When post-perovskite CaIrO3 (external pressure of 4 GPa) is calculated with GGA-PBEsol (remark: doubtful), the net spin moment is 0.11 μB/atom. In experiments on CaIrO3 (Cmcm) at ambient pressure, the saturation moment per atom is 0.008 μB (polycrystal, 5 K, SQUID magnetometry).
We ran r²SCAN on AgCr2Ga3O8 (space group Pmna, No. 53) and found that its net spin moment is 0.43 μB/atom.
We ran SCAN on MoS2Se2V (space group P-6m2, No. 187) (biaxial ε_∥ = +2.4%, (0001) plane) and found that its net spin moment is 0.17 μB/atom.
We ran GGA-PBEsol on CrO6VW (space group P-421m, No. 113) (ε_biax = +2.4% in the (001) plane, all other strains zero) and found that its net spin moment is 0.55 μB/atom.
We ran GGA-PBEsol on CaCoO3 (space group Pm-3m, No. 221) (external pressure of 8 GPa) (remark: doubtful) and found that its net spin moment is 0.48 μB/atom.
When YFeB4 (space group Pbam) is calculated with GGA-PBE, the net spin moment is 0.00 μB/atom.
When NbWV2S8 (space group P-6m2) (spins ferromagnetic) is calculated with rSCAN, the net spin moment is 0.15 μB/atom.
When O6Pr2TiZn (space group Fm-3m, No. 225) is calculated with r²SCAN, the net spin moment is 0.40 μB/atom.
We ran PBE+U on K2CuF4 (space group P21/c) and found that its net spin moment is 0.14 μB/atom.
When fcc Co is calculated with GGA-PBEsol, the net spin moment is 1.61 μB/atom. Experimentally, it has a saturation moment per atom of 1.74 μB (fcc, saturation magnetization).
We ran GGA-PBE on KCoO2 (space group I-4) (+1.5% biaxial strain in the (001) plane, other dimensions held) and found that its net spin moment is 0.00 μB/atom.
When MnZn6 (space group Cmmm, No. 65) is calculated with GGA-PBEsol, the net spin moment is 0.37 μB/atom.